{"compound": "Bi2O2(TeO3)", "space_group": "Aem2", "expt.": "volume 16.48 Å³/atom (diffraction)", "method": "HSEsol", "mean atomic volume [Å3/atom]": 16.1}
{"compound": "Ag2CdSiSe2S2", "space_group": "Pc", "method": "HSE06 hybrid DFT", "mean atomic volume [Å3/atom]": 24.2}
{"compound": "La3Ge5", "space_group": "Fdd2", "method": "r2SCAN meta-GGA", "mean atomic volume [Å3/atom]": 25.1}
{"compound": "Sc5AsS4", "space_group": "C2/m", "method": "r2SCAN+rVV10", "mean atomic volume [Å3/atom]": 18.1}
{"compound": "ordered Mg1.5Zn0.5Au", "space_group": "Cmmm", "method": "r2SCAN meta-GGA", "mean atomic volume [Å3/atom]": 17.4}
{"compound": "M-type GdTaO4", "space_group": "C2/c", "expt.": "GdTaO4 (P2/c): volume 12.61 Å³/atom (diffraction)", "method": "r2SCAN meta-GGA", "mean atomic volume [Å3/atom]": 12.6}
{"compound": "Ca16MnSi7O32", "space_group": "P1", "method": "r2SCAN meta-GGA", "mean atomic volume [Å3/atom]": 12.3}
{"compound": "NaCd", "space_group": "Fd-3m", "method": "r2SCAN meta-GGA", "mean atomic volume [Å3/atom]": 23.9}
{"compound": "RaMn2P2", "space_group": "I4/mmm", "method": "r2SCAN meta-GGA", "mean atomic volume [Å3/atom]": 22.2}
{"compound": "SrAg", "space_group": "Pnma", "expt.": "volume 31.59 Å³/atom (diffraction)", "method": "r2SCAN+rVV10", "mean atomic volume [Å3/atom]": 30.9}
{"compound": "rock salt TiN", "space_group": "Fm-3m", "system": "nonmagnetic calculation", "expt.": "TiN (Fm-3m): volume 9.51 Å³/atom (diffraction)", "method": "r2SCAN meta-GGA", "mean atomic volume [Å3/atom]": 9.5}
{"compound": "NbBrCl4", "space_group": "P-1", "method": "r2SCAN+rVV10", "mean atomic volume [Å3/atom]": 27.0}
{"compound": "Pt2Cu3", "space_group": "R-3m", "method": "r2SCAN+rVV10", "mean atomic volume [Å3/atom]": 13.1}
{"compound": "MgRu4Sn3", "space_group": "I4/mmm", "method": "r2SCAN meta-GGA", "mean atomic volume [Å3/atom]": 15.9}
{"compound": "Ag2NiMnO4", "space_group": "P2/c", "method": "r2SCAN+U", "mean atomic volume [Å3/atom]": 11.8}
{"compound": "KC3O4N3", "space_group": "P2_1/m", "method": "r2SCAN meta-GGA", "mean atomic volume [Å3/atom]": 14.2}
{"compound": "ZrTi", "space_group": "Pm-3m", "system": "no spin", "method": "r2SCAN+rVV10", "mean atomic volume [Å3/atom]": 19.8}
{"compound": "Y6RuO12", "space_group": "R-3", "method": "r2SCAN meta-GGA", "mean atomic volume [Å3/atom]": 13.4}
{"compound": "Hf4N3", "space_group": "R3m", "method": "r2SCAN+rVV10", "mean atomic volume [Å3/atom]": 13.1}
{"compound": "Y8OsSi7O28", "space_group": "Cm", "method": "r2SCAN0", "mean atomic volume [Å3/atom]": 13.1}
{"compound": "In28Ga3SbO48", "space_group": "P-1", "method": "r2SCAN meta-GGA", "mean atomic volume [Å3/atom]": 12.9}
{"compound": "Ti4AlC2", "space_group": "Cmcm", "method": "r2SCAN meta-GGA", "mean atomic volume [Å3/atom]": 13.2}
{"compound": "Cu3InO6", "space_group": "R-3m", "method": "r2SCAN+rVV10", "mean atomic volume [Å3/atom]": 14.6}
{"compound": "La4MgMo2O12", "space_group": "R-3", "method": "r2SCAN+U", "mean atomic volume [Å3/atom]": 12.6}
{"compound": "Ca6Pd5", "space_group": "Immm", "method": "r2SCAN meta-GGA", "mean atomic volume [Å3/atom]": 23.5}
{"compound": "MoAlGe", "space_group": "P3_212", "method": "r2SCAN meta-GGA", "mean atomic volume [Å3/atom]": 14.9}
{"compound": "Y3Zr2Sb3", "space_group": "P63/mcm", "method": "GGA-PBEsol", "mean atomic volume [Å3/atom]": 24.3}
{"compound": "Mo2Ga2C", "space_group": "P6_3/mmc", "method": "r2SCAN meta-GGA", "mean atomic volume [Å3/atom]": 14.4}
{"compound": "Ag2S3", "space_group": "Fdd2", "method": "r2SCAN+rVV10", "mean atomic volume [Å3/atom]": 22.4}
{"compound": "Cs7BaPd4I24", "space_group": "Fmm2", "method": "HSEsol", "mean atomic volume [Å3/atom]": 39.8}
{"compound": "GeSiTe3", "space_group": "P2_1/c", "method": "r2SCAN meta-GGA", "mean atomic volume [Å3/atom]": 36.4}
{"compound": "TaTeS", "space_group": "P2/m", "method": "r2SCAN meta-GGA", "mean atomic volume [Å3/atom]": 24.5}